trigonal BaSi2 [P-3m1]
functional: r2SCAN
ρ(300 K): 32.3 μΩ cm

La2Ni3P4 [P-4m2]
functional: PBEsol
ρ(300 K): 39.8 μΩ cm

MgZrPdGa [F-43m]
functional: r2SCAN
remark: doubtful: two programs disagree under PBEsol
ρ(300 K): 37.0 μΩ cm

Sr2PtPd3 [R-3m]
functional: r2SCAN
ρ(300 K): 25.0 μΩ cm

Zr3IrZnNiAl3 [P-6]
functional: PBEsol
ρ(300 K): 57.8 μΩ cm

W4Nb3 [R-3m]
functional: PBEsol
ρ(300 K): 4.3 μΩ cm

NiAlP [F-43m]
functional: r2SCAN
ρ(300 K): 26.4 μΩ cm

Hf2V2CN2 [Imm2]
functional: PBEsol
ρ(300 K): 69.8 μΩ cm

YZr2Au [P4mm], on the lattice of YZr2Ni
functional: r2SCAN
remark: doubtful
ρ(300 K): 133.4 μΩ cm

Ti2PdN [P63/mmc]
functional: PBEsol
ρ(300 K): 30.8 μΩ cm

Al2LaPtGa [I4mm]
functional: PBEsol
ρ(300 K): 28.7 μΩ cm

ScCdAg2 [P4mm]
functional: r2SCAN
ρ(300 K): 21.4 μΩ cm

Zr2Si3 [Fdd2]
functional: PBEsol
ρ(300 K): 73.6 μΩ cm

WMoIrPt [Pmmm]
functional: r2SCAN
ρ(300 K): 14.1 μΩ cm

ZrRuIrSi2 [I-4m2]
functional: r2SCAN
ρ(300 K): 23.7 μΩ cm

L12 Cu3Pt
functional: r2SCAN
ρ(300 K): 3.2 μΩ cm
expt.: resistivity = 2.7 μΩ cm (298 K, ordered, phonon part only)

Ti2WNi [P4/mmm]
functional: r2SCAN
ρ(300 K): 24.8 μΩ cm

Zr2NiSi2 [P4/mbm]
functional: r2SCAN
ρ(300 K): 53.8 μΩ cm

Ca2Mg3La [P4/mmm]
functional: PBEsol
ρ(300 K): 63.9 μΩ cm

LaNi2P2 [I4/mmm]
functional: r2SCAN
ρ(300 K): 32.2 μΩ cm
expt.: resistivity = 152 μΩ cm (polycrystal, 300 K, four-probe ac)

Y2CuPd [Fm-3m]
functional: PBEsol
ρ(300 K): 21.0 μΩ cm

Ta2Nb2CN [P3m1]
functional: r2SCAN
ρ(300 K): 20.0 μΩ cm

TaMoAsP [Imm2], cell parameters taken from TaNbAsP
functional: r2SCAN
ρ(300 K): 24.5 μΩ cm

Y4Ru3In [P4/mmm], cell parameters taken from Sc4Ru3In
functional: r2SCAN
ρ(300 K): 11.4 μΩ cm

CuAuAgIn [P42/mmc]
functional: r2SCAN
ρ(300 K): 8.3 μΩ cm

Ti3C2P [P63/mmc]
functional: PBEsol
ρ(300 K): 30.6 μΩ cm

NbNiB4 [Cmmm]
functional: PBEsol
ρ(300 K): 52.0 μΩ cm

CaCuGeH [P4/nmm]
functional: PBEsol
ρ(300 K): 38.3 μΩ cm

BaRhSi3 [I4mm]
functional: r2SCAN
ρ(300 K): 28.1 μΩ cm

MgLuScIn [F-43m]
functional: PBEsol
ρ(300 K): 26.5 μΩ cm

TiMoAuAl [Pmmm]
functional: PBEsol
ρ(300 K): 26.4 μΩ cm

AlB2-type HfB2 [P6/mmm]
functional: r2SCAN
ρ(300 K): 5.0 μΩ cm
expt.: resistivity = 11 μΩ cm